Computed values

iodine (space group I4/mmm), at p = 2 GPa by r2SCAN+D3(BJ) -> a-axis lattice constant 3.171 Å, c 6.969 Å, D_calc 6.016 g cm⁻³, mean distance to the closest neighbouring atom 3.171 Å, shortest bond length from I to its first coordination sphere 3.171 Å, distance from I to its farthest first-shell neighbor 3.171 Å [experiment: I2 (Cmce) at ambient pressure: density 4.94 g/cm³]
orthorhombic perovskite strontium zirconate (space group Pnma) by HSE06 hybrid DFT -> a-axis lattice constant 5.826 Å, b-axis lattice constant 8.191 Å, c 5.779 Å, D_calc 5.463 g cm⁻³, mean distance to the closest neighbouring atom 2.179 Å, shortest bond length from O to its first coordination sphere 2.094 Å [experiment: a = 5.796, b = 5.817, c = 8.205 Å (orthorhombic perovskite, 295 K, Pbnm setting, powder XRD, on the paper's own axes), density 5.48 g/cm³]
GaAl3B2N6 (space group P3m1), at 10 GPa by r2SCAN meta-GGA -> a-axis lattice constant 2.916 Å, c 14.29 Å, D_calc 4.045 g cm⁻³, mean distance to the closest neighbouring atom 1.705 Å
Sn₂GePb (space group I-42d), -0.75% [001] uniaxial strain by r2SCAN meta-GGA -> a-axis lattice constant 6.472 Å, c 12.69 Å, D_calc 6.465 g cm⁻³, mean distance to the closest neighbouring atom 2.730 Å, shortest bond length from Pb to its first coordination sphere 2.906 Å, distance from Pb to its farthest first-shell neighbor 2.906 Å
ScHfAu4Si2 (space group Amm2), -2.4% biaxial strain in the (001) plane by r2SCAN meta-GGA -> a-axis lattice constant 6.817 Å, b-axis lattice constant 3.930 Å, c 10.18 Å, D_calc 13.00 g cm⁻³, mean distance to the closest neighbouring atom 2.605 Å, shortest bond length from Si to its first coordination sphere 2.511 Å
Cu₃Co (space group Pm-3m), moments aligned in the same direction by DFT (PBEsol) -> a-axis lattice constant 3.543 Å, D_calc 9.321 g cm⁻³, mean distance to the closest neighbouring atom 2.505 Å
CoW₅ (space group Cmmm), -1.5% [100] uniaxial strain by DFT (PBEsol) -> a-axis lattice constant 4.285 Å, b-axis lattice constant 13.04 Å, c 3.187 Å, D_calc 18.24 g cm⁻³, mean distance to the closest neighbouring atom 2.662 Å, shortest bond length from Co to its first coordination sphere 2.668 Å
Co₄Y₂Si₃P (space group P4mm), -2% [110] uniaxial strain by r2SCAN meta-GGA -> a-axis lattice constant 3.831 Å, c 9.620 Å, D_calc 6.220 g cm⁻³, mean distance to the closest neighbouring atom 2.376 Å, shortest bond length from P to its first coordination sphere 2.211 Å, distance from P to its farthest first-shell neighbor 2.466 Å
rhombohedral yttrium oxychloride by HSE06+D3 -> a-axis lattice constant 3.776 Å, c 28.32 Å, D_calc 3.998 g cm⁻³, mean distance to the closest neighbouring atom 2.430 Å [experiment: a = 3.776, c = 27.95 Å (trigonal, YOF type, single crystal)]
Ga₂ZnPt₂ (space group P-3m1) by DFT (PBEsol) -> a-axis lattice constant 4.217 Å, c 5.192 Å, D_calc 12.35 g cm⁻³, mean distance to the closest neighbouring atom 2.514 Å
monoclinic TaBiBa₂O₆, -1.5% isotropic strain within the (010) plane by HSE06 hybrid DFT -> a-axis lattice constant 10.28 Å, b-axis lattice constant 6.114 Å, c 6.002 Å, D_calc 8.197 g cm⁻³, mean distance to the closest neighbouring atom 2.147 Å, shortest bond length from Ba to its first coordination sphere 2.637 Å
HgCu₂SiS₄ (space group I-42m), at p = 4 GPa by HSE06 hybrid DFT -> a-axis lattice constant 5.397 Å, c 10.21 Å, D_calc 5.405 g cm⁻³, mean distance to the closest neighbouring atom 2.212 Å, shortest bond length from Hg to its first coordination sphere 2.529 Å, distance from Hg to its farthest first-shell neighbor 2.529 Å [experiment: HgCu2SiS4 (orthorhombic, Pmn21) at ambient pressure: density 5.2271 g/cm³ (X-ray density)]